Computed values

| Crystal | Symmetry | System | Functional | Remark | Result | experimental value |
|---|---|---|---|---|---|---|
| defect chalcopyrite cadmium gallium telluride | - | - | r²SCAN+rVV10 | - | volume per atom 32.0 Å³/atom | volume = 31.32 Å³/atom (diffraction) |
| Magnéli phase Ti7O13 | - | - | r²SCAN+U | without LO-TO splitting | highest Γ-point phonon frequency 809 1/cm | - |
| SrMoSbO6 | P-31c, No. 163 | 300 K | r²SCAN+U | - | 50% quantile of the κL-weighted phonon frequency distribution 57 1/cm; 90% quantile of the κL-weighted phonon frequency distribution 169 1/cm | - |
| ZnScCrO4 | Imma, No. 74 | - | r²SCAN+U | - | vibrational Helmholtz energy A_vib at 50 K 70 meV per atom; vibrational Helmholtz energy A_vib at 100 K 69 meV per atom; vibrational Helmholtz energy A_vib at 200 K 63 meV per atom; vibrational Helmholtz energy A_vib at 298 K 49 meV per atom; vibrational Helmholtz energy A_vib at 600 K -28 meV per atom; vibrational Helmholtz energy A_vib at 1000 K -185 meV per atom | - |